DFT results

[mBEEF] cubic WSTe (#216): density of states N(E) averaged over approximately EF ± 0.4 eV = 0.638 states/eV per atom
[TPSS] hexagonal SrPt₂Al₉ (#191): density of states N(E) averaged over approximately EF ± 0.4 eV = 0.377 states/eV per atom
[WC] Ba8PdPtP2 (C2/m): density of states N(E) averaged over approximately EF ± 0.4 eV = 0.762 states/eV per atom
[DFT-PBEsol] InGaAl2B2Sb6 (Cm): density of states N(E) averaged over approximately EF ± 0.4 eV = 0.096 states/eV per atom, Voigt–Reuss–Hill shear modulus = 31.24 GPa, modulus of elasticity (Hill average) = 79.60 GPa, max. Γ phonon freq. (computed cell) = 535.9 cm-1, ΔH_mix relative to InAlBSb₃ (P3m1) and GaAlBSb₃ (P3m1) = 4.298 meV per atom, νH = 0.274
[DFT-HSE06] monoclinic Hf₂TaN₃ (#12): density of states N(E) averaged over approximately EF ± 0.4 eV = 0.268 states/eV per atom
[DFT-r2SCAN] tetragonal Au₄Al₂Sn₃BiSb₂ (#121): density of states N(E) averaged over approximately EF ± 0.4 eV = 0.375 states/eV per atom
[r²SCAN+SOC] monoclinic Ca₂Pt₂Cd (#12): density of states N(E) averaged over approximately EF ± 0.4 eV = 0.387 states/eV per atom
[DFT (LDA)] SrAuZnSi2 (F222): density of states N(E) averaged over approximately EF ± 0.4 eV = 0.240 states/eV per atom
[SOGGA] trigonal V₃Re₂WP₆ (#162): density of states N(E) averaged over approximately EF ± 0.4 eV = 0.451 states/eV per atom, ΔH_mix relative to VWP₂ (P-3m1) and VReP₂ (P-3m1) = -9.520 meV per atom
[HISS] trigonal Sc₃LaAl₈ (#156): density of states N(E) averaged over approximately EF ± 0.4 eV = 0.454 states/eV per atom
[PBEsol+SOC] cubic spinel MgV₂O₄, +3% (001) biaxial strain, out-of-plane dimension fixed (remark: not the ground state): density of states N(E) averaged over approximately EF ± 0.4 eV = 0.653 states/eV per atom, maximum atom-resolved spin moment = 1.821 Bohr magnetons, maximum absolute local orbital moment = 0.047 Bohr magnetons; vs measured: MgV2O4 (Fd-3m): ordered moment 0.47 μB (for V, the component along c, at a low temperature, by neutron diffraction, on a single crystal)
[DFT-PBEsol] trigonal AlCd (#164), 2:2 superlattice: density of states N(E) averaged over approximately EF ± 0.4 eV = 0.347 states/eV per atom
[TM] trigonal Co₃Al₂Ga (#164): density of states N(E) averaged over approximately EF ± 0.4 eV = 0.520 states/eV per atom
[N12] Sc2BiSbSe2 (P4mm): density of states N(E) averaged over approximately EF ± 0.4 eV = 0.448 states/eV per atom, ΔH_mix relative to ScSbSe (P4/nmm) and ScBiSe (P4/nmm) = 1.981 meV per atom
[DFT-PBEsol] orthorhombic Ca₂PdIn (#65): density of states N(E) averaged over approximately EF ± 0.4 eV = 0.511 states/eV per atom
[DFT-PBEsol] L12 Ni₃Sn: density of states N(E) averaged over approximately EF ± 0.4 eV = 0.836 states/eV per atom
[DFT-r2SCAN] orthorhombic CaPd₂SiAs (#42): density of states N(E) averaged over approximately EF ± 0.4 eV = 0.431 states/eV per atom
[DFT-PBEsol] monoclinic Hf₄NbWAl₆ (#12): density of states N(E) averaged over approximately EF ± 0.4 eV = 0.600 states/eV per atom, Voigt–Reuss–Hill shear modulus = 63.14 GPa, modulus of elasticity (Hill average) = 163.6 GPa, νH = 0.295, isotropic aggregate VP = 4.861 km/s, aggregate shear-wave velocity VS = 2.621 km/s
[rVV10] SnPt2S2Te4 (C2/m): density of states N(E) averaged over approximately EF ± 0.4 eV = 0.329 states/eV per atom, Voigt–Reuss–Hill shear modulus = 25.30 GPa, modulus of elasticity (Hill average) = 64.27 GPa, max. Γ phonon freq. (computed cell) = 249.5 cm-1, νH = 0.270
[DFT (LDA)] monoclinic Sc₂InN (#12): density of states N(E) averaged over approximately EF ± 0.4 eV = 0.548 states/eV per atom
[DFT-r2SCAN] monoclinic VB₄ (#12): density of states N(E) averaged over approximately EF ± 0.4 eV = 0.314 states/eV per atom
[DFT-r2SCAN] cubic AgCr₄NiSe₈ (#216): density of states N(E) averaged over approximately EF ± 0.4 eV = 0.468 states/eV per atom, maximum atom-resolved spin moment = 3.035 Bohr magnetons
[DFT-HSE06] trigonal LiNi₂Au₉ (#164), fixed LiPd₂Au₉ cell (remark: doubtful: the average over energy may be far from the value at the Fermi level itself, and can even change the other way): density of states N(E) averaged over approximately EF ± 0.4 eV = 0.345 states/eV per atom
[optB88-vdW] Al2AuCu9 (P-3m1): density of states N(E) averaged over approximately EF ± 0.4 eV = 0.296 states/eV per atom